We ran RPBE on rock-salt LiBr and found that its ion-clamped dielectric constant is 3.25. In the lab, it shows an electronic permittivity of 3.2 (table mostly at 300 K).

When HoFeO$_3$ perovskite is calculated with GGA-PBEsol, the ion-clamped dielectric constant is 15.7.

When K2Mo3O10 (C2/c) is calculated with GGA-PBEsol, the ion-clamped dielectric constant is 3.28.

We ran r²SCAN on columbite-type MgNb$_2$O$_6$ and found that its ion-clamped dielectric constant is 4.56.

When triclinic TlSbS$_2$ (structure from r2SCAN with the rVV10 vdW correction) is calculated with r²SCAN+rVV10 with independent particles and G0W0's gap, the ion-clamped dielectric constant is 8.84. Measurements on it find an electronic permittivity of 10.732 (300 K, refractive index dispersion).

When GdAlO$_3$ perovskite (No. 62) is calculated with HSE06+D3, the ion-clamped dielectric constant is 3.93.

We ran r²SCAN on 1T-ZrS$_2$ (structure from r2SCAN with the rVV10 vdW correction) and found that its ion-clamped dielectric constant is 8.09. As measured, it has an electronic permittivity of 9.23 (in the basal plane, infrared reflectivity).

We ran r²SCAN with independent particles and HSE06's gap on chalcopyrite CuGaSe2 (I-42d) (on the r2SCAN structure) and found that its ion-clamped dielectric constant is 8.16. In the lab, it shows an electronic permittivity of 7.3 (chalcopyrite, from refractive index squared).

When rock-salt SrS (structure from r2SCAN with the rVV10 vdW correction) is calculated with GGA-PBEsol (remark: on the structure from r²SCAN+rVV10), the ion-clamped dielectric constant is 4.79. When SrS (Fm-3m) is measured, the electronic permittivity is 4.4 (rock-salt).

When iron pyrite (FeS$_2$) is calculated with GGA-PBE, the ion-clamped dielectric constant is 20.4. When it is measured, the electronic permittivity is 19.8 (298 K).

When LaPO$_4$ (No. 14) is calculated with r²SCAN0, the ion-clamped dielectric constant is 3.07.

When rutile MgF$_2$ is calculated with PBE0, the ion-clamped dielectric constant is 1.91. Experiment gives it an electronic permittivity of 1.91 (rutile).

We ran PBE+D3 on GaP and found that its ion-clamped dielectric constant is 10.4. Experiment gives it an electronic permittivity of 9.1 (cubic).

We ran HSE06+D3 on layered perovskite La$_2$Ti$_2$O$_7$ (No. 4) and found that its ion-clamped dielectric constant is 4.79.

We ran HSE06+D3 on α-LiIO$_3$ and found that its ion-clamped dielectric constant is 3.44. Experiment gives it an electronic permittivity of 3.06 (along c, measured optical dielectric tensor).

We ran HSE06 on AlSb and found that its ion-clamped dielectric constant is 9.99. As measured, it has an electronic permittivity of 10.24.

We ran HSEsol on Cs$_2$W$_3$O$_9$(TeO$_3$) (No. 173) and found that its ion-clamped dielectric constant is 3.92.

When chalcopyrite AgGaS$_2$ (No. 122) is calculated with r²SCAN, the ion-clamped dielectric constant is 6.20. As measured, it has an electronic permittivity of 5.7 (chalcopyrite).

We ran r²SCAN+U with independent particles and HSE06's gap on Gd$_2$CuO$_4$ (No. 139) (cell and ions relaxed in r2SCAN+U) and found that its ion-clamped dielectric constant is 4.71. As measured, it has an electronic permittivity of 5.9 (single crystal, in the basal plane, 300 K, infrared reflectance).

We ran GGA-PBE on double perovskite Ba$_2$GdNbO$_6$ (No. 87) and found that its ion-clamped dielectric constant is 4.96.

We ran GGA-PBE on BaZnF$_4$ (No. 36) and found that its ion-clamped dielectric constant is 2.48.

When 3C-SiC (F-43m) is calculated with GGA-PBE, the ion-clamped dielectric constant is 7.00. Measurements on SiC (F-43m) find an electronic permittivity of 6.52 (3C).

When CaCuP$_2$O$_7$ (No. 14) is calculated with PBE+D3, the ion-clamped dielectric constant is 3.59.

When diopside (CaMgSi$_2$O$_6$) (No. 15) is calculated with B3LYP, the ion-clamped dielectric constant is 2.74.

When CsCl-type CsI (No. 221) is calculated with HSE06, the ion-clamped dielectric constant is 3.03. Experiment gives it an electronic permittivity of 3 (table mostly at 300 K).

We ran HSEsol on zinc-blende BP (No. 216) and found that its ion-clamped dielectric constant is 8.40. When it is measured, the electronic permittivity is 7.8 (300 K).

We ran PBEsol+U on cubic perovskite RbCoF$_3$ (structure from r2SCAN with the rVV10 vdW correction) (remark: on the structure from r²SCAN+rVV10) and found that its ion-clamped dielectric constant is 2.70. As measured, RbCoF3 (Pm-3m) has an electronic permittivity of 2.18 (infrared reflectivity fit).

We ran HSE06 on rock-salt CaS (r2SCAN-optimized structure) (remark: on the structure from r²SCAN) and found that its ion-clamped dielectric constant is 4.44.

We ran r²SCAN on Ba2YTaO6 (Fm-3m) (on the r2SCAN+D4 structure) and found that its ion-clamped dielectric constant is 4.26.

We ran RPBE on orthorhombic BiTaO$_4$ and found that its ion-clamped dielectric constant is 5.55.

We ran RPBE on zinc-blende AgI and found that its ion-clamped dielectric constant is 4.68. Experiment gives it an electronic permittivity of 4.9 (zincblende).

We ran HSE06 on double perovskite Ca$_2$AlNbO$_6$ and found that its ion-clamped dielectric constant is 3.99.